With PBEsol, we obtain for Co1 Ru3 Ti3 W1 [P4mm] a magnetic moment of 0.20 μB/atom. Calculations on Cr1 O8 Si1 Y2 [I-4] (pressure: 2 GPa) with HSE06 yield a lowest photon energy hν with α ≥ 10 μm⁻¹ of 2.290 eV, a reflectance R at λ = 589 nm of 21.82 %, a refractive index at 589 nm of 2.739, an extinction coefficient at 589 nm of 0.184, a refractive index at 193 nm of 1.849 and an extinction coefficient at 193 nm of 0.718. With PBEsol, we obtain for Eu1 Pt5 [P6/mmm] a spin polarisation in the vicinity of the Fermi level of 68.29 % and a maximum site-projected spin moment of 6.388 μ_B. Calculations on Na2 Se3 Si1 [Cmc2_1] with HSE06 yield a calculated bandgap of 3.19 eV. Calculations on ordered Sn0.5Si0.125Ge0.375 [R3m] with SCAN yield a volume of 28.4 Å³/atom. In experiments on CdSe (F-43m), the band gap is 1.7 eV (sphalerite, 300 K, direct). With HSEsol, we obtain for cubic cadmium selenide [F-43m] a calculated E_g (direct) of 1.419 eV. Calculations on Al2 O6 Sr1 Zr1 [R32] with PBEsol yield an enthalpy of formation of -3.09 eV/atom. Calculations on Hf1 O8 Ti2 Zr1 [P-42m] with HSE06 yield a calculated E_g (direct) of 4.042 eV and a median optical transition energy of 8.695 eV. With r²SCAN, we obtain for Co3 Ni1 [I4/mmm] (uniaxial [110] strain of -1%) a volume of 10.6 Å³/atom. Calculations on Ga1 Mg1 Pt1 [I4mm] with PBEsol yield a volume of 15.6 Å³/atom. With PET-OMat-S (machine-learned potential), we obtain for Cu1 Ru3 Zn4 [Cmcm] a lowest zone-center optical phonon frequency (negative if imaginary) of -33.92 1/cm. With v2-sregTM, we obtain for As1 Mo2 Ni1 [P2_1/m] an average DOS within approximately ±0.2 eV of the Fermi level of 0.552 states/eV per atom. Calculations on Se2 Sn1 Zn1 [P3m1] (pressure: 4 GPa) with GW (G₀W₀@HSE06) yield a calculated bandgap of 0.57 eV. With LAK, we obtain for Lu1 Mg6 Y1 [P4/mmm] (remark: doubtful) an average DOS within approximately ±0.2 eV of the Fermi level of 0.740 states/eV per atom. Calculations on Cr1 Cu1 Ga2 Ir2 Zr2 [P-4m2] with LDA yield an average DOS within approximately ±0.2 eV of the Fermi level of 0.541 states/eV per atom, a spin polarisation in the vicinity of the Fermi level of -44.38 % and a maximum site-projected spin moment of 1.557 μ_B. With rMS-RPBEl, we obtain for NiZrO3 [R-3] a maximum site-projected spin moment of 1.658 μ_B. With PBEsol+DMFT, we obtain for Ir3 Pd1 [Pmmn] a max. long-lived d moment (PM state) of 0.064 μ_B, a largest unscreened (instantaneous) d-shell local moment of 0.849 μ_B and a quasiparticle mass enhancement factor m*/m_b of 1.022. Calculations on C18H16Se2 [P2_1/c] with rVV10 yield an enthalpy of formation of -0.07 eV/atom. Calculations on Hf2 S4 Se2 Ti1 [Cm] ((001)-plane biaxial strain: +1%) with MS-PBEl yield a calculated E_g (direct) of 0.674 eV. With PBEsol, we obtain for SrLa2Pd9 [R-3m] (at 12 GPa) a calculated bandgap of 0.00 eV. With PBEsol, we obtain for Ti4PdCu [Cmmm] an average DOS within approximately ±0.2 eV of the Fermi level of 0.622 states/eV per atom and an energy relative to the P4/mmm phase of 2.87 meV atom⁻¹. With r2SCAN+rVV10, we obtain for platinum carbide (PtC) [R-3m] an enthalpy of formation of 1.11 eV/atom. Calculations on C24H14N2O2S2 [P2_1/c] with revTPSS (remark: doubtful) yield an effective mass of electrons of 4.66 m₀. Experimentally, unstrained InGaS3 (P61) has a band gap of 2.73 eV (imaging spectroscopic ellipsometry). With HSE06+D3(BJ), we obtain for InGaS3 [Cmc21] (+0.5% uniaxial strain along [001]) a calculated E_g (direct) of 2.914 eV. Calculations on ordered Ge0.8125Si0.1875 [R3m] with PET-MAD-S 1.6 (machine-learned potential) yield a volume of 22.4 Å³/atom. Calculations on SrSnCuSe3 [P21/m] with r²SCAN yield a mean bond length between the Sr site and its 10 nearest neighbours of 3.300 Å. Calculations on Hg4 S3 Sn2 Te3 [P3m1] with r²SCAN yield an average DOS within approximately ±0.4 eV of the Fermi level of 0.273 states/eV per atom. With TASK, we obtain for Ba3 Hf1 Mn2 O9 [P-3m1] ([0001], [11-20] shear strain component = +1.5%) a maximum site-projected spin moment of 3.083 μ_B. With BLYP, we obtain for Fe1 Pt9 V2 [P4/mmm] a magnetic moment of 0.54 μB/atom. Calculations on Ca3HfSnO7 [I4mm] with MACE-MPA-0 (machine-learned potential) yield a volume of 14.0 Å³/atom. With PBEsol, we obtain for N1 Nb1 O5 [P4/nmm] a reciprocal of the direction-averaged inverse hole effective mass of 2.044 m₀, a modulus of rigidity (Hill average) of 74.82 GPa, an isotropic Young's modulus in the Voigt–Reuss–Hill (VRH) scheme of 193.2 GPa, a stiffness matrix element C11 of 408.9 GPa and a stiffness matrix element C12 of 81.80 GPa. Calculations on Au2 Mn1 Rh5 [I4/mmm] with MACE-MPA-0 (machine-learned potential) (remark: not the ground state; without LO-TO splitting) yield a highest phonon wavenumber at q = 0 (without LO–TO splitting) of 202 1/cm.